Computed values

1. cubic FePd3 (space group Pm-3m, cubic), using the Ni3Fe cell parameters: PBE bulk modulus K 587 GPa; vs experimental value: FePd3 (atomically ordered cubic (Cu3Au type), Pm-3m): bulk modulus = 188 GPa (single crystal, high-pressure single-crystal neutron diffraction)
2. Ti3Hf2C2N3 (space group Imm2): MACE-MPA-0 (machine-learned potential) bulk modulus K 274 GPa
3. cubic caesium cadmium chloride (space group Pm-3m, cubic): PBEsol bulk modulus K 36 GPa
4. tetragonal Ag2P2Y (space group I4/mmm, tetragonal): PBEsol bulk modulus K 106 GPa
5. orthorhombic CdPbSTe (space group Pmmn, orthorhombic): PET-OMAD-S (machine-learned potential) bulk modulus K 54 GPa
6. monoclinic Ag2O2Zn (space group P21/c, monoclinic): MACE-MPA-0 (machine-learned potential) bulk modulus K 74 GPa
7. hexagonal-diamond Ge (space group P63/mmc), started as lonsdaleite: PET-MAD-S 1.6 (machine-learned potential) bulk modulus K 60 GPa; vs experimental value: Ge (diamond, Fd-3m): bulk modulus = 75 GPa (300 K)
8. palladium (Pd): PBEsol bulk modulus K 204 GPa; vs experimental value: bulk modulus = 180.8 GPa (300 K)
9. tetragonal H2OSb4Sr8 (space group I4/mmm, tetragonal): MACE-MPA-0 (machine-learned potential) bulk modulus K 38 GPa
10. orthorhombic Ba2Nb2O7 (space group Cmc21, orthorhombic): SevenNet-l3i5 (machine-learned potential) bulk modulus K 46 GPa
11. cubic sodium hexafluoroantimonate(V) (NaSbF6) (space group Fm-3m, cubic): PBEsol bulk modulus K 21 GPa
12. tetragonal SeTe2Zn3 (space group I-4m2, tetragonal): r2SCAN+rVV10+SOC bulk modulus K 57 GPa
13. rhombohedral AlGa4P5 (space group R3m, rhombohedral): GFN1-xTB (tight binding) bulk modulus K 69 GPa
14. tetragonal Si3Sn (space group P-4m2, tetragonal), using the GeSi3 cell parameters: r2SCAN bulk modulus K 128 GPa
15. zinc-blende zirconium monocarbide (space group F-43m, cubic): RPBE bulk modulus K 143 GPa; vs experimental value: ZrC (Fm-3m): bulk modulus = 220 GPa (single crystal, 298 K)
16. trigonal CGeSi14 (space group P3m1, trigonal): PET-OMat-S (machine-learned potential) bulk modulus K 88 GPa
17. In2GaAlO6 (space group P-6m2): PBEsol bulk modulus K 192 GPa
18. monoclinic GeSi (space group Cm, monoclinic): GFN1-xTB (tight binding) bulk modulus K 78 GPa
19. TiMoN (space group P3m1): SevenNet-l3i5 (machine-learned potential) bulk modulus K 276 GPa
20. rhombohedral sodium yttrium tetrafluoride (NaYF4) (space group R-3m, rhombohedral), using the NaInF4 cell parameters: LDA bulk modulus K 93 GPa
21. cubic AgF3Rb (space group Pm-3m, cubic): r2SCAN bulk modulus K 69 GPa
22. defect chalcopyrite cadmium indium telluride: PBEsol bulk modulus K 26 GPa
23. PtCo2Si6 (space group Immm): PET-OMat-S (machine-learned potential) bulk modulus K 167 GPa
24. tetragonal CoGePdSi (space group P4mm, tetragonal): PET-OMat-S (machine-learned potential) bulk modulus K 156 GPa
25. monoclinic InN4ScY2 (space group P2/m, monoclinic): PBEsol bulk modulus K 180 GPa
26. cubic O6Pb2RuTa (space group Fm-3m, cubic): SevenNet-l3i5 (machine-learned potential) bulk modulus K 177 GPa
27. tetragonal FeMnNi2 (space group P4/mmm, tetragonal): MACE-MPA-0 (machine-learned potential) (remark: not the ground state) bulk modulus K 165 GPa
28. tetragonal In2N4ScY (space group P4/mmm, tetragonal): PET-OMAD-S (machine-learned potential) bulk modulus K 168 GPa
29. tetragonal Al7Sn (space group P4/mmm, tetragonal): r2SCAN bulk modulus K 78 GPa
30. orthorhombic Ge3N2O3 (space group Cmc21, orthorhombic): MACE-MPA-0 (machine-learned potential) bulk modulus K 145 GPa
31. hexagonal Ag2Hg (space group P63/mmc, hexagonal): PET-OMAD-S (machine-learned potential) bulk modulus K 95 GPa
32. trigonal Ga2InP3 (space group P3m1, trigonal): PET-MAD-S 1.6 (machine-learned potential) bulk modulus K 73 GPa